hexagonal antiperovskite Ba3NSb (P63/mmc): calculated and measured properties

Lattice constant a. Measurements give 7.534 Å (2H, BaNiO3 type) and 7.533 Å (Guinier powder XRD). Calculations give 7.588 Å with r²SCAN, 7.624 Å with GGA-PBE and 7.595 Å with HSE.

Lattice constant c. Experiment gives 6.643 Å (2H, BaNiO3 type) and 6.644 Å (Guinier powder XRD). Calculations give 6.663 Å with HSE, 6.673 Å with r²SCAN and 6.698 Å with GGA-PBE.